Calculated properties

Crystal & Space group & System & expt. & Method & Remark & Result \\
\hline
V4C2InSn & P-6m2 & - & - & DFT (r2SCAN) & doubtful: the average over energy may be far from the value at the Fermi level itself, and can even change the other way & density of states within about 0.2 eV of the Fermi level 0.728 states/eV per atom \\
MgPb$_{3}$Sn$_{2}$S$_{6}$ & P3m1, #156 & -1.5% (0001) biaxial strain & - & DFT (r2SCAN) & - & volume 24.0 Å³/atom \\
Sn$_{2}$HfS$_{4}$Se$_{2}$ & C2/m, #12 & - & - & rVV10 & - & formation energy -0.74 eV/atom \\
ordered Mg$_{0.25}$Zn$_{0.75}$O & Pmc2$_{1}$, #26 & strained +1.5% in shear between [010] and [001] & Mg0.25Zn0.75O (alloy, wurtzite, P63mc): band gap 3.8 eV (film, 300 K, optical absorption) & hybrid DFT (HSE06) & - & calculated band gap 3.02 eV \\
C$_{4}$H$_{6}$I$_{2}$N$_{2}$Zn & Cmcm, #63 & - & - & HSE06+D3(BJ) & - & mean electron effective mass 0.81 m_e \\
Mg$_{2}$Y$_{2}$MnS$_{6}$ & C2/m, #12 & - & - & DFT (r2SCAN) & - & density 3.379 g/cm³; mean distance to the nearest neighbour 2.579 Å; lattice constant a 6.593 Å; lattice constant b 11.57 Å; lattice constant c 6.449 Å; β of the conventional cell 108.8 ° \\
Y$_{2}$CAt$_{2}$ & P$\bar{3}$m1, #164 & - & - & rSCAN & - & calculated smallest direct gap 1.128 eV \\
MoPt3 & R-3m & - & - & MACE-MPA-0 (machine-learned potential) & - & elastic constant C44 65.01 GPa; Poisson's ratio (Hill average) 0.361; longitudinal speed of sound in a polycrystal 4.476 km/s; transverse speed of sound in a polycrystal 2.085 km/s; elastic Debye temperature 279.9 K \\
C6H5I2N & P212121 & - & a = 4.387, b = 10.963, c = 16.978 Å (200 K, diffraction, on the paper's own axes) & r2SCAN+D3(BJ) & - & lattice constant a 4.387 Å; lattice constant b 10.83 Å; lattice constant c 16.95 Å; density 2.843 g/cm³; mean distance to the nearest neighbour 1.279 Å; shortest distance from H to its first shell of neighbours 1.012 Å \\
MnNi & Cmmm & - & - & DFT (r2SCAN) & - & net magnetic moment 2.01 μB/atom \\
Sr$_{4}$CaHg & P4/mmm, #123 & - & - & r2SCAN-L & - & density of states within about 0.2 eV of the Fermi level 1.231 states/eV per atom \\
C$_{10}$H$_{8}$N$_{2}$ & P2$_{1}$/c, #14 & - & - & r2SCAN+D3(BJ) & - & formation energy 0.09 eV/atom \\
HfTiNb$_{2}$Si$_{8}$ & P2, #3 & - & - & SevenNet-0 (machine-learned potential) & - & volume 15.1 Å³/atom \\
MnFeZn$_{4}$ & Immm, #71 & - & - & DFT-PBEsol & - & bulk modulus 125 GPa \\
Cu8InSn2 & C2/m & - & - & HSE03 & - & calculated band gap 0.00 eV \\
YTaGe & I4/mmm, #139 & - & - & PET-MAD-S 1.6 (machine-learned potential) & - & lowest optical phonon at the zone centre (negative if imaginary) 110.0 cm⁻¹ \\